DFT results

Calculations on ZnSc8Ti9N18 (P4/mmm) with r²SCAN yield an average volume per atom of 10.3 Å3/atom.
Calculations on Ni4TaNb4Sb3O24 (Cmm2) with r²SCAN+U yield an average volume per atom of 11.3 Å3/atom.
With r²SCAN, we obtain for Nd4NiSi3O13 (P63) an average volume per atom of 12.6 Å3/atom.
Calculations on YRhTe (F$\bar{4}$3m) with r²SCAN yield an average volume per atom of 22.9 Å3/atom.
With r²SCAN, we obtain for BaPtSi3 (I4mm) an average volume per atom of 19.7 Å3/atom.
Calculations on ordered Ge$_{0.25}$Si$_{0.75}$S$_{2}$ (P$\bar{4}$) with r²SCAN+rVV10 yield an average volume per atom of 22.1 Å3/atom.
Calculations on Hg2SnSiP4 (I-4) with r²SCANh yield an average volume per atom of 23.1 Å3/atom.
Calculations on Ni$_{2}$MnSeS$_{2}$ (P6$_{3}$/mmc) with r²SCAN yield an average volume per atom of 15.7 Å3/atom.
Calculations on BaSrLa$_{2}$O$_{4}$ (P4/mmm) with r²SCAN yield an average volume per atom of 18.0 Å3/atom.
Calculations on NdY2Ta3O12 (C2/c) with r²SCAN yield an average volume per atom of 12.6 Å3/atom.
Calculations on Li$_{3}$TaMo$_{2}$Os$_{2}$Ir$_{4}$ (P$\bar{3}$m1) with r²SCAN+rVV10 yield an average volume per atom of 13.8 Å3/atom.
With r²SCAN, we obtain for Ga3Rh5O12 (C2/c) an average volume per atom of 11.0 Å3/atom.
With r²SCAN, we obtain for SmLuO2(O2) (Cm) an average volume per atom of 13.0 Å3/atom.
With r²SCAN+rVV10, we obtain for InGeTe (R$\bar{3}$m) an average volume per atom of 31.1 Å3/atom.
Calculations on SnSe (R3m) with HSE yield an average volume per atom of 27.8 Å3/atom. Measurements on SnSe (Fm-3m) find a volume of 27.27 Å³/atom (diffraction).
With r²SCAN, we obtain for CuTi6NbN8 (Fm-3m) an average volume per atom of 9.7 Å3/atom.
Calculations on BeAlB (F$\bar{4}$3m) with r²SCAN+rVV10 yield an average volume per atom of 10.1 Å3/atom.
Calculations on K$_{2}$Ag (I4/mcm) with r²SCAN yield an average volume per atom of 40.5 Å3/atom.
Calculations on Ga$_{2}$GeO$_{5}$ (P2/m) with r²SCAN yield an average volume per atom of 10.5 Å3/atom.
Calculations on ordered In$_{0.5}$Al$_{0.5}$P (P$\bar{4}$m2) with r²SCAN+rVV10 yield an average volume per atom of 22.8 Å3/atom.
Calculations on AgBiTe$_{3}$ (R$\bar{3}$m) with r²SCAN+D4 yield an average volume per atom of 29.5 Å3/atom.
With r²SCAN, we obtain for Fe$_{3}$Al$_{4}$Si (P4/mmm) an average volume per atom of 11.9 Å3/atom.
With r²SCAN, we obtain for Zr$_{2}$CoNiGeSb (R3m) an average volume per atom of 17.7 Å3/atom.
With HSE, we obtain for rock-salt barium oxide an average volume per atom of 21.1 Å3/atom.
Calculations on PdPtHg$_{2}$ (I4/mmm) with r²SCAN yield an average volume per atom of 17.6 Å3/atom.
Calculations on TaWSi$_{4}$ (P4/nmm) with r²SCAN yield an average volume per atom of 13.9 Å3/atom.
Calculations on Cs$_{2}$CuTaSe$_{4}$ (Fddd) with r²SCAN yield an average volume per atom of 34.5 Å3/atom.
With r²SCAN, we obtain for HfRuTe (F-43m) an average volume per atom of 20.5 Å3/atom.
Calculations on K$_{4}$MgP$_{14}$ (P2/c) with LAK yield an average volume per atom of 28.4 Å3/atom.
Calculations on Pb$_{3}$MnTe$_{4}$ (Pm$\bar{3}$m) with r²SCAN+rVV10 yield an average volume per atom of 32.3 Å3/atom.
Calculations on PdPt2S3 (Pmmm) with r²SCAN yield an average volume per atom of 18.7 Å3/atom.
Calculations on ordered Mg$_{0.5}$Cd$_{0.5}$ (P4/mmm) with GGA-PBEsol yield an average volume per atom of 20.7 Å3/atom. When Mg0.5Cd0.5 (Pmma) is measured, the volume is 21.31 Å³/atom (diffraction).